DFT results

We ran r2SCAN+rVV10 on GaB5N3Sb3 (P-6m2) and found that its computed energy band gap is 0.00 eV.

When GeSi3 (P2/m) is calculated with DFT (LDA), the VRH shear modulus G is 60.87 GPa, the Hill-averaged Young's modulus is 149.3 GPa, the VRH Poisson's ratio is 0.226, the empirical Vickers hardness estimate is 9.191 GPa and the isotropic aggregate VP is 7.311 km s⁻¹.

We ran rev-vdW-DF2 on sodium antimony disulfide (R-3m) (remark: doubtful) and found that its directionally averaged hole effective mass (harmonic mean) is 0.739 m_0.

We ran DFT-PBEsol on iron palladium (P-6m2) and found that its elastic tensor component C12 is 155.6 GPa, its elastic tensor component C13 is 123.8 GPa, its elastic tensor component C33 is 344.3 GPa, its elastic tensor component C44 is 62.59 GPa, its largest atomic spin magnetic moment is 2.812 Bohr magnetons and its ħω_p (directional average) is 6.033 eV. In the lab, FePd (P4/mmm) shows an ordered moment of 3.01 μB (powder, for Fe, neutron diffraction at room temperature).

When Cd5S3Se2 (R3m) (pressurized to 4 GPa) is calculated with DFT-PBEsol, the cell volume per atom is 24.6 A^3/atom.

When AlGaSb2 (R3m) is calculated with DFT-PBEsol, the VRH shear modulus G is 29.24 GPa, the Hill-averaged Young's modulus is 73.33 GPa, the elastic tensor component C11 is 93.36 GPa, the elastic tensor component C12 is 29.35 GPa, the elastic tensor component C13 is 25.88 GPa and the elastic tensor component C33 is 97.78 GPa.

We ran DFT-PBE on Hg4TeSeS2 (Fmm2) and found that its density of states within about 0.2 eV of the Fermi energy is 0.461 states/eV per atom.

We ran DFT-PBE on MoLu2N2O2 (P-6m2) (pressurized to 2.5 GPa) and found that its net magnetic moment μ is 0.11 Bohr magnetons per atom.

When Sn2Co3Ni3 (Pmm2) is calculated with DFT-PBE, the density of states within about 0.2 eV of the Fermi energy is 1.377 states/eV per atom, the spin polarization ratio near the Fermi energy is -62.01 % and the largest atomic spin magnetic moment is 1.287 Bohr magnetons.

We ran PW91 on MgKSb (P4/nmm) and found that its computed energy band gap is 1.28 eV.

We ran DFT-PBEsol on In2B2N3As (Pmm2) and found that its density of states within about 0.2 eV of the Fermi energy is 0.184 states/eV per atom.

When C1b CoMnSb is calculated with DFT-PBEsol, the cell volume per atom is 16.8 A^3/atom.

When cubic double perovskite GaSr2SbO6 is calculated with PET-OMat-S (machine-learned potential), the isotropic aggregate VP is 6.578 km s⁻¹, the aggregate shear-wave velocity VS is 3.778 km s⁻¹ and the θD from elastic constants is 535.2 K.

We ran MACE-MPA-0 (machine-learned potential) on Pd3Pt3Sb2 (I-4m2) and found that its cell volume per atom is 17.0 A^3/atom.

When InHF2 (P4/mmm) (under biaxial strain of -1.6% in the (001) plane) is calculated with DFT-PBE, the conduction-band effective mass is 0.30 m_0.

When Co3PtSi4 (Amm2) ((010) plane strained biaxially by +1.5%, remaining dimensions unchanged) is calculated with DFT-PBEsol (remark: doubtful), the energy relative to the unstrained structure is 7.689 meV per atom.

We ran WC on CuTi (P4/nmm) (under biaxial strain of -3% in the (001) plane) and found that its computed energy band gap is 0.00 eV.

When titanium nitride fluoride (F-43m) is calculated with DFT-PBEsol, the E_form is -1.93 eV atom⁻¹.

When SiGe2N4 (P21/m) (under biaxial strain of +3% in the (010) plane) is calculated with DFT (LDA) (remark: doubtful), the directionally averaged hole effective mass (harmonic mean) is 3.640 m_0.

When MgHgPtGd (F-43m) is calculated with DFT-PBE, the density of states within about 0.2 eV of the Fermi energy is 0.622 states/eV per atom, the spin polarization ratio near the Fermi energy is -5.69 % and the largest atomic spin magnetic moment is 6.968 Bohr magnetons.

When KBiHf2O6 (Pmm2) is calculated with DFT-r2SCAN (remark: doubtful), the conduction-band effective mass is 1.22 m_0.

When YGe2SbTe5 (P3m1) (P3m1 atomic arrangement with 40% mixed pairs) is calculated with rVV10, the a-axis lattice constant is 4.328 Å, the lattice parameter c is 17.80 Å, the mass density is 5.718 g/cc and the average distance from each atom to its closest neighbor is 2.990 Å.

We ran DFT-PBE on SnTiTe4 (P2/m) (remark: doubtful: it includes the strain energy of another functional's geometry) and found that its E_form is -0.43 eV atom⁻¹.

When Tl2TeO3 (C2/m) is calculated with SevenNet-l3i5 (machine-learned potential), the cell volume per atom is 23.2 A^3/atom. In experiments on Tl2TeO3 (Pban), the volume is 20.07 Å³/atom (diffraction).

When Pb6PAs3 (R-3m) is calculated with DFT-PBEsol, the E_form is 0.19 eV atom⁻¹.

We ran HSE06@PBE on a sheet of PtMoSe3Te and found that its computed energy band gap is 0.76 eV.

When Mo2VSr4O12 (P-1) is calculated with PBE+U, the net magnetic moment μ is 0.05 Bohr magnetons per atom.

We ran DFT (LDA) on a two-dimensional crystal of MoNbS3Se (strained +1% along both in-plane axes) (remark: doubtful) and found that its vacuum work function is 6.23 eV.

When alpha-iron is calculated with SCAN, the N(EF) is 0.937 states/eV per atom, the average Fermi velocity is 3.894 10⁵ m/s, the spin polarization ratio near the Fermi energy is -49.29 % and the largest atomic spin magnetic moment is 2.529 Bohr magnetons. As measured, it has an ordered moment of 2.2 μB (for Fe, polarized neutron diffraction).

We ran SevenNet-l3i5 (machine-learned potential) on Ge3SiO8 (R-3) (under biaxial strain of -2.4% in the (0001) plane) and found that its cell volume per atom is 8.3 A^3/atom.

When CrNbN2 (P4/mmm) (-1.5% [100] uniaxial strain) is calculated with DFT (LDA), the computed energy band gap is 0.00 eV.

We ran DFT-PBEsol on NdTlTe2 (R-3m) and found that its mass density is 7.280 g/cc, its average distance from each atom to its closest neighbor is 3.197 Å, its a-axis lattice constant is 4.478 Å, its lattice parameter c is 23.80 Å and its average distance from the Tl site to its 6 nearest neighbors is 3.394 Å. In experiments on it, the density is 6.9 g/cm³ (α-NaFeO2 type, X-ray density) and a = 4.56, c = 24.22 Å (α-NaFeO2 type).